We ran GGA-PBE on MgZnSiO4 in I212121 (+0.5% uniaxial strain along [010]) and found that its computed smallest direct gap is 3.654 eV.
When PrCo9Ge2 in I41/amd, tetragonal is calculated with GGA-PBE, the volume is 13 Å³ per atom.
When ZrSSe in I212121 is calculated with MACE-MPA-0 (machine-learned potential), the volume is 34 Å³ per atom.
When FeCoPtNi in Pmmm, orthorhombic is calculated with GGA-PBEsol, the density of states within about 0.2 eV of the Fermi level is 0.731 states/eV per atom, the mean Fermi velocity is 3.662 10⁵ m/s, the spin polarisation near the Fermi level is -39.54 % and the largest spin moment on one atom is 2.846 μB.
We ran rev-vdW-DF2 on cubic perovskite CaTiO3 (remark: doubtful) and found that its hole mass (harmonic mean over directions) is 1.150 m_e.
When In2GaAs3 in I-4m2, tetragonal is calculated with r2SCAN0, the computed smallest direct gap is 1.044 eV.
When ordered AlP0.2As0.4Sb0.4 in Cm, monoclinic (on the lattice of Ga5PAs2Sb2) is calculated with PBEsol0, the computed smallest direct gap is 2.222 eV.
When PdS2 in Pbca, orthorhombic (-2.4% biaxial strain in the (001) plane) is calculated with vdW-DF-C09, the density of states within about 0.4 eV of the Fermi level is 0.207 states/eV per atom, the energy relative to the unstrained cell is 4.968 meV/atom and the mean in-plane stress, positive in tension is -2.419 GPa.
When LuZn3PAs2 in P-6m2, hexagonal (+1% uniaxial strain along [0001]) is calculated with PBE0@PBE, the computed band gap is 2.2 eV.
When Sc2CS in P3m1 is calculated with GGA-PBEsol, the computed band gap is 1.2 eV.
When ErLa2Mn6Si6 in I4/mmm, tetragonal is calculated with GGA-PBE, the lattice constant a is 3.965 Å and the lattice constant c is 31.63 Å.
We ran SevenNet-l3i5+D3(BJ) (machine-learned potential) on Cs2AuScCl6 in Pmn21, orthorhombic (at 4 GPa) and found that its volume is 26 Å³ per atom.
We ran PET-OMAD-S (machine-learned potential) on MgSiAs2 in Pna21 and found that its formation energy is -0.3 eV per atom.
When GeSi2N4 in Pm, monoclinic is calculated with PBE0@PBE, the computed band gap is 5.7 eV.
We ran LAK on ordered W0.25Mo0.75Te2 in Imm2, orthorhombic (remark: doubtful: it includes the strain energy of another functional's geometry) and found that its formation energy is -0.1 eV per atom.
We ran GGA-PBE on ZnCuSi in P-62m, hexagonal and found that its formation energy is 0.2 eV per atom.
When ordered Ge0.5Si2.5N4 in I-4, tetragonal is calculated with GLLB-SC, the computed band gap is 5.6 eV.
We ran PBE+U on Gd4Pd3Bi8 in P-4m2, tetragonal and found that its largest spin moment on one atom is 6.930 μB.
We ran GGA-PBEsol on white tin (Sn) (+1% biaxial strain in the (110) plane) and found that its lattice constant a is 5.832 Å, its lattice constant c is 3.199 Å, its density is 7.247 g/cm³, its mean distance to the nearest neighbour is 3.024 Å, its shortest distance from Sn to its first shell of neighbours is 3.024 Å and its longest distance from Sn to its first shell of neighbours is 3.199 Å. When unstrained Sn (white tin (tetragonal), I41/amd) is measured, a = 5.82, c = 3.16 Å. When unstrained Sn (white tin, I41/amd) is measured, the density is 7.28 g/cm³ (293 K).
When ordered Mg0.2Hg0.8Te in I-4m2, tetragonal is calculated with GGA-PBEsol, the lattice constant a is 4.620 Å, the lattice constant c is 32.22 Å, the density is 7.074 g/cm³ and the mean distance to the nearest neighbour is 2.812 Å.
When anatase TiO2 in I41/amd (-1% uniaxial strain along [110]) is calculated with GGA-PBE, the volume is 12 Å³ per atom. Measurements on unstrained TiO2 (I41/amd) find a volume of 11.35 Å³/atom (298 K, diffraction).
We ran GGA-PBE on GeSn5 in P3m1, trigonal and found that its computed band gap is 0.0 eV.
When HfTaMoC3 in P-3m1 (-0.75% uniaxial strain along [11-20]) is calculated with WC, the density of states within about 0.4 eV of the Fermi level is 0.352 states/eV per atom.
When Al3V3As8 in P-6, hexagonal is calculated with GGA-PBEsol, the volume is 24 Å³ per atom.
When a 2D sheet of MoO3 (+2% biaxial strain in its plane) is calculated with r²SCAN, the computed smallest direct gap is 3.391 eV.
When CrTiNbN3 in P3m1 (-3% biaxial strain in the (0001) plane, other dimensions held) is calculated with PET-OMat-S (machine-learned potential), the energy relative to the unstrained cell is 33.72 meV/atom and the mean in-plane stress, positive in tension is -20.00 GPa.
We ran SevenNet-0 (machine-learned potential) on ordered IrGe0.25Si0.75 in R3, rhombohedral and found that its volume is 14 Å³ per atom.
When fluorite-type SiO2 in Fm-3m, cubic is calculated with r²SCAN, the computed band gap is 2.7 eV. In the lab, SiO2 (phase not stated) shows a band gap of 9.0 eV (300 K).
When a sheet of Zr2VWSe8 (+3.6% biaxial strain in its plane) is calculated with r²SCAN (remark: not the ground state; doubtful), the net magnetic moment is 0.3 μB per atom.
When Pd4Au3Ag2Sn3 in P-3m1, trigonal (+2.4% biaxial strain in the (11-20) plane) is calculated with GGA-PBEsol, the volume is 17 Å³ per atom.
When BiAlO3 in R3m, rhombohedral is calculated with r²SCAN, the computed band gap is 3.1 eV.
We ran GGA-PBE on NiAl3 in R-3m, rhombohedral (-0.75% uniaxial strain along [0001]) and found that its density of states within about 0.2 eV of the Fermi level is 0.304 states/eV per atom, its mean Fermi velocity is 6.663 10⁵ m/s, its energy relative to the unstrained cell is 0.393 meV/atom and its uniaxial stress, positive in tension is -1.232 GPa.